{"formula": "NaTmO2", "sg": "I4_1/amd, no. 141", "case": "(001) surface, 10.3 Å film", "xc": "SevenNet-0 (machine-learned potential)", "surface energy [J/m2]": 0.8}
{"formula": "ZrMoS4", "sg": "Pmma, no. 51", "xc": "LDA", "density of states within about 0.4 eV of the Fermi level [states/eV per atom]": 0.563}
{"formula": "CsCl-type MgAu", "case": "neutral Au vacancy, 32-atom cell", "xc": "PBE+D3", "density of states within about 0.4 eV of the Fermi level [states/eV per atom]": 0.272}
{"formula": "bcc tantalum", "case": "(111) surface, 10.5 Å film", "xc": "PBE", "surface energy [J/m2]": 2.7, "experiment": "Ta (bcc, Im-3m): mean surface energy = 2.8 J/m²"}
{"formula": "MgCdTe2", "sg": "R3m, no. 160", "case": "(11-20) surface, 11.4 Å film", "xc": "PBEsol+D3(BJ)", "calculated band gap [eV]": 1.7}
{"formula": "CrBr3 (chromium tribromide)", "sg": "R-3, no. 148", "case": "freestanding sheet, 2 layers", "xc": "HSE06", "electron affinity [eV]": 4.6}
{"formula": "CoIr2Al3", "sg": "P-3m1, no. 164", "xc": "PBEsol", "volume [Å³/atom]": 13}
{"formula": "delta′-dititanium nitride", "case": "(100) surface, 6.2 Å film", "xc": "r2SCAN", "density of states within about 0.2 eV of the Fermi level [states/eV per atom]": 0.462}
{"formula": "PdCo2IrSi8", "sg": "P2/m", "xc": "LDA", "density of states within about 0.4 eV of the Fermi level [states/eV per atom]": 0.269, "energy of mixing from PdCo3Si8 and PdIr3Si8 in the Cmmm structure [meV/atom]": 12.76}
{"formula": "Zr2TiN3", "sg": "I4/mmm, no. 139", "case": "(110) surface, 4.5 Å film", "xc": "r2SCAN", "density of states within about 0.2 eV of the Fermi level [states/eV per atom]": 0.494}
{"formula": "pyrite-type CdSe2", "sg": "Pa-3", "xc": "PBE", "lattice constant a [Å]": 6.747, "density [g/cm³]": 5.847, "mean distance to the nearest neighbour [Å]": 2.550, "shortest distance between two atoms [Å]": 2.398, "experiment": "a = 6.615 Å"}
{"formula": "omeiite (OsAs2)", "case": "C-on-As substitution, 1 in 16", "xc": "r2SCAN", "lattice constant a [Å]": 5.395, "lattice constant b [Å]": 6.165, "lattice constant c [Å]": 3.031, "mean distance from the doped site to its 4 nearest neighbours [Å]": 2.333, "change in volume per atom [%]": -1.506}
{"formula": "vacancy-ordered double perovskite cesium tin(IV) iodide", "case": "(111) surface, 7.0 Å film", "xc": "HSE06@PBE", "calculated smallest direct gap [eV]": 1.463}
{"formula": "MnP (manganese phosphide)", "case": "slab cut parallel to the (100) plane, about 8 Å thick, with B for the outermost P", "xc": "LDA", "work function [eV]": 4.9}
{"formula": "Na2AgAs", "sg": "Cmcm, no. 63", "xc": "PBE", "shear modulus (Hill average) [GPa]": 15.63, "Young's modulus (Hill average) [GPa]": 39.72, "Poisson's ratio (Hill average)": 0.271, "longitudinal speed of sound in a polycrystal [km/s]": 3.503, "transverse speed of sound in a polycrystal [km/s]": 1.964, "elastic Debye temperature [K]": 227.4}
{"formula": "GaAlAs2", "sg": "P3m1, no. 156", "xc": "HSEsol", "calculated smallest direct gap [eV]": 1.733}
{"formula": "LaTiSi2", "sg": "Pmc2_1, no. 26", "xc": "PET-MAD-S 1.6 (machine-learned potential)", "lowest optical phonon at the zone centre (negative if imaginary) [cm⁻¹]": 73.54}
{"formula": "α-platinum dioxide", "sg": "P-3m1, no. 164", "case": "freestanding sheet, 3 layers", "xc": "HSE06@PBE", "calculated smallest direct gap [eV]": 3.491}
{"formula": "Zr2CSn MAX phase", "case": "Si-on-C substitution, 1 in 8", "xc": "PBE", "density of states within about 0.4 eV of the Fermi level [states/eV per atom]": 0.404}
{"formula": "MgZnSiO4", "sg": "Imma, no. 74", "xc": "HSE06@PBE", "calculated band gap [eV]": 4.9}
{"formula": "GeC7", "sg": "P-43m, no. 215", "case": "Ca-on-Ge substitution, 1 in 8", "xc": "r2SCAN", "net spin moment of the cell [μB]": 2, "largest spin moment on one atom [μB]": 0.571}
{"formula": "CaZn2Si2", "sg": "Imm2, no. 44", "case": "(100) surface, 8.2 Å film", "xc": "LDA", "density of states within about 0.2 eV of the Fermi level [states/eV per atom]": 0.370}
{"formula": "HfZrSi2O8", "sg": "I-4, no. 82", "xc": "HSE06", "calculated widest gap near the Fermi level [eV]": 6.189, "calculated gap between filled and empty levels [eV]": 6.189}
{"formula": "GeSi2N4", "sg": "P2_1/m, no. 11", "case": "(010) surface, 4.4 Å film", "xc": "PBEsol", "electron affinity [eV]": 5.2}
{"formula": "thortveitite-type indium germanate", "case": "(110) surface, 10.6 Å film", "xc": "HSE06@PBE", "calculated smallest direct gap [eV]": 3.385, "experiment": "bulk In2Ge2O7 (C2/m): band gap = 4.43 eV"}
{"formula": "GaAl3N4", "sg": "P-42m, no. 111", "case": "neutral N self-interstitial, under -3% of biaxial strain in the (001) plane, 32-atom cell", "xc": "HSE06@PBE", "calculated gap between filled and empty levels [eV]": 1.726, "net spin moment of the cell [μB]": 1, "largest spin moment on one atom [μB]": 0.224}
{"formula": "W2MoSi6", "sg": "Fmmm, no. 69", "case": "neutral Si vacancy (next to 1 Mo, 5 Si and 4 W), 27-atom cell", "xc": "LDA", "density of states within about 0.4 eV of the Fermi level [states/eV per atom]": 0.361}
{"formula": "rutile germanium dioxide", "xc": "HSE06@PBE", "calculated band gap [eV]": 3.5, "experiment": "band gap = 4.68 eV (rutile)"}
{"formula": "Pd5Au3", "sg": "I4/mmm, no. 139", "xc": "PBEsol", "highest zone-centre vibration of the computed cell [cm⁻¹]": 207.9}
{"formula": "Sn2S3Se", "sg": "Cm, no. 8", "xc": "rev-vdW-DF2", "remark": "doubtful", "hole mass (harmonic mean over directions) [m_e]": 0.878}
{"formula": "CSi3", "sg": "P-4m2, no. 115", "xc": "LDA", "density of states within about 0.4 eV of the Fermi level [states/eV per atom]": 0.145}
{"formula": "NaLiY2Se4", "sg": "C2/m, no. 12", "case": "(010) surface, 4.1 Å film", "xc": "HSE06@PBE", "calculated band gap [eV]": 3.8}